Computed values

| compound | symmetry | system | method | remark | result | observed |
|---|---|---|---|---|---|---|
| B2 RuAl | - | - | MACE-MPA-0 (machine-learned potential) | - | mean atomic volume 13.6 Å3/atom | volume = 13.39 Å³/atom (diffraction) |
| Ag3Cu3Sn2 | Pm | -1.5% biaxial strain in the (001) plane | DFT (PBEsol) | doubtful | elastic strain energy 3.726 meV per atom | - |
| AlGa3In2P6 | Cm | -1.5% uniaxial strain along [010] | DFT (PBEsol) | - | elastic strain energy 1.828 meV per atom; uniaxial tensile stress (negative in compression) -1.783 GPa | - |
| LiPbTiH6 | F-43m | +2% biaxial strain in the (001) plane | AM05 | - | magnetization M 0.05 μ_B/atom | - |
| NaMnP | P4/nmm | - | MACE-MPA-0 (machine-learned potential) | - | Voigt–Reuss–Hill shear modulus 29.29 GPa; Hill Young's modulus EH 69.95 GPa; C11 99.50 GPa; C12 37.79 GPa; C13 24.66 GPa; C33 32.34 GPa | - |
| Pt2LiAg3H4 | C2 | - | revPBE | - | density of states within about 0.2 eV of the Fermi energy 0.117 states/eV per atom | - |
| WN (tungsten mononitride) | P63mc | - | DFT (r2SCAN) | doubtful: it includes the strain energy of another functional's geometry | formation energy from the elements -0.28 eV atom⁻¹ | WN (δ, WC-type, P-6m2): formation enthalpy = -24.5 kJ/mol, or -0.127 eV/atom (298 K) |
| Rb3K3Au2O2 | P-4m2 | -1.2% uniaxial strain along [110] | DFT (PBE) | - | elastic strain energy 0.403 meV per atom; uniaxial tensile stress (negative in compression) -0.286 GPa | - |
| Li3Sn2Bi2 | C2/m | - | DFT (r2SCAN) | - | computed energy gap 0.00 eV | - |
| Ti3SrBa2O9 | P4mm | +2.4% biaxial strain in the (001) plane | PET-OMat-S+D3(BJ) (machine-learned potential) | - | elastic strain energy 12.71 meV per atom; average in-plane stress (σxx + σyy)/2 (tensile > 0) 6.536 GPa | - |
| TiCu2SrSe4 | Ama2 | - | r2SCAN+rVV10 | - | computed minimum direct band gap 1.164 eV | - |
| In3PSb2 | I4/mmm | at 1 GPa | DFT (r2SCAN) | - | volumetric strain -1.636 % | - |